- Ag$_8$Cu$_4$La [C2/m]: r2SCAN a-axis length 10.56 angstrom, b-axis lattice constant 9.214 angstrom, unit cell dimension c 5.179 angstrom
- Sn3Ge3Si10 [Cm], Ga substituting for Ge (site 1 of 3), 1 in 6: r2SCAN substitution energy E$_{sub}$ 0.16 eV
- SSb$_6$Te$_8$ [Cm], 2D sheet, 1 monolayer: r2SCAN+rVV10 calculated direct gap E$_g$,dir 0.950 eV
- Ti3RuZn2 [P4/mmm], (101) surface, 8.8 Å film: r2SCAN mean density of states in a window of roughly ±0.2 eV centred on E$_F$ 0.770 states/eV per atom
- AgAl$_4$Ni$_3$ [Im$\bar{3}$m]: HSE06 calculated electronic band gap 0.00 eV
- GeI$_6$Mn$_2$ [P$\bar{3}$1m], 2D sheet, 1 monolayer: rVV10 (remark: not the ground state) electron affinity 4.20 eV
- HfSe$_6$TaZr, neutral Va$_{\mathrm{Hf}}$ center in a sheet, 36-atom host supercell: r2SCAN vertical distance between the top and bottom atoms 3.162 angstrom, average outward movement of the atoms coordinating the defect site 0.035 angstrom, largest host-atom relaxation distance 0.193 angstrom
- Ag$_5$Pt$_7$ [P2/m], Au$_{\mathrm{Ag}}$ center (next to 5 Ag and 7 Pt), substituted fraction x = 1/10: r2SCAN+D3(BJ) mean density of states in a window of roughly ±0.4 eV centred on E$_F$ 0.773 states/eV per atom
- HgSe$_2$TeZn$_2$(11$\bar{2}$0) surface [P3m1], 4.2-Å-thick slab: HISS (remark: doubtful: it includes the strain energy of another functional's geometry) γ$_{surf}$ 0.20 J m⁻²
- CrCo2Ge [Fm-3m]: LDA+SOC mean density of states in a window of roughly ±0.2 eV centred on E$_F$ 0.765 states/eV per atom, max. atomic spin moment m$_s$ 2.044 Bohr magnetons, maximum magnitude of the site-projected orbital moment 0.027 Bohr magnetons
- Ti3FeIr2 [P4/mmm], (101) surface, 11.2 Å film: PET-OMat-S (machine-learned potential) γ$_{surf}$ 2.34 J m⁻²
- HfZr3O8 [C222], Sc substituting for Zr (site 1 of 2), 1 in 12: r2SCAN a-axis length 5.676 angstrom, b-axis lattice constant 10.62 angstrom, unit cell dimension c 5.676 angstrom, ⟨d$_{NN}$⟩ (dopant site, 6-fold coordination) 2.110 angstrom, relative change in mean atomic volume -0.133 %
- AlGePSr$_2$(010) surface [P2$_1$/m], 8.5-Å-thick slab: HSE06 electron affinity 2.43 eV
- ordered Hf$_{0.5}$Zr$_{0.5}$TaTe$_4$ [P$\bar{3}$m1], neutral Va$_{\mathrm{Ta}}$ center, 36-atom host supercell: r2SCAN+D3(BJ) average outward movement of the atoms coordinating the defect site -0.088 angstrom, largest host-atom relaxation distance 0.132 angstrom
- BaMgAg [Pnma], In substituting for Mg, 1 in 8: r2SCAN+SOC mean density of states in a window of roughly ±0.4 eV centred on E$_F$ 0.637 states/eV per atom
- Cs2GeSb2 [C2/c], Sn substituting for Ge, 1 in 6: vdW-DF (remark: doubtful: it includes the strain energy of another functional's geometry) substitution energy E$_{sub}$ -0.17 eV
- MgYIn [P31m], Mn substituting for Mg, 1 in 9: PBEsol mean density of states in a window of roughly ±0.4 eV centred on E$_F$ 0.433 states/eV per atom, spin polarisation in the vicinity of the Fermi level -22.22 %, net μ$_{spin}$ per cell 4.567 Bohr magnetons, max. atomic spin moment m$_s$ 3.893 Bohr magnetons
- Ag$_5$Cu$_2$(11$\bar{2}$0) surface [R$\bar{3}$m], 4.2-Å-thick slab: EAM (force field) γ$_{surf}$ 1.22 J m⁻²
- Cd2ZnSe3 [Imm2], (010) surface, 18.9 Å film: r2SCAN calculated electronic band gap 1.50 eV [experiment: bulk Cd2ZnSe3 (alloy, P63mc): band gap = 1.99 eV (295 K, photoluminescence)]
- VWCr2 [P4/mmm], Nb substituting for W, 1 in 8: r2SCAN substitution energy E$_{sub}$ 0.35 eV
- LiCaSb [Pnma], neutral Ca interstitial, 24-atom cell: r2SCAN largest host-atom relaxation distance 2.096 angstrom
- Au$_3$Bi$_2$Sb [Cmcm]: PBEsol mean atomic volume 24.3 Å³/atom
- GaRh$_2$V [I4/mmm]: r2SCAN E$_{form}$ -0.62 eV/atom
- GaGeRu$_4$Zn$_2$ [P4/mmm]: LDA mean density of states in a window of roughly ±0.4 eV centred on E$_F$ 1.005 states/eV per atom
- Cu$_3$Ir$_4$O$_{12}$ [Im$\bar{3}$], Mn$_{\mathrm{Ir}}$ center, substituted fraction x = 1/8: HSE06 (remark: doubtful) net μ$_{spin}$ per cell 1.998 Bohr magnetons
- ordered Sn$_{0.5}$Ge$_{0.5}$S [P2$_1$/c]: B1WC calculated electronic band gap 1.70 eV
- Ir$_3$RhSr$_2$ [R$\bar{3}$m], neutral Va$_{\mathrm{Ir}}$ center, 24-atom host supercell: PBEsol mean density of states in a window of roughly ±0.4 eV centred on E$_F$ 1.018 states/eV per atom
- As$_2$Ba$_2$Ge [P2$_1$/c]: mBJ E$_{onset}$ (α = 10 μm⁻¹) 1.494 eV, reflectance (589 nm) 36.09 %, 589 nm refractive index 3.575, absorption index k at 589 nm 1.203, 193 nm refractive index 1.241, absorption index k at 193 nm 1.961
- BaS$_3$Y$_2$(10$\bar{1}$0) surface [P$\bar{3}$m1], 10.3-Å-thick slab: HSE06 calculated electronic band gap 0.00 eV
- Al$_6$CoNi$_2$Ru$_3$ [Amm2]: WC (remark: doubtful) mean density of states in a window of roughly ±0.4 eV centred on E$_F$ 0.470 states/eV per atom
- F$_6$NiRh [P312]: r2SCAN lowest zone-center optical phonon frequency (negative if imaginary) 152.1 1/cm
- MgCu2O3 [Pmmn]: PBEsol mean atomic volume 10.0 Å³/atom [experiment: volume = 9.94 Å³/atom (diffraction)]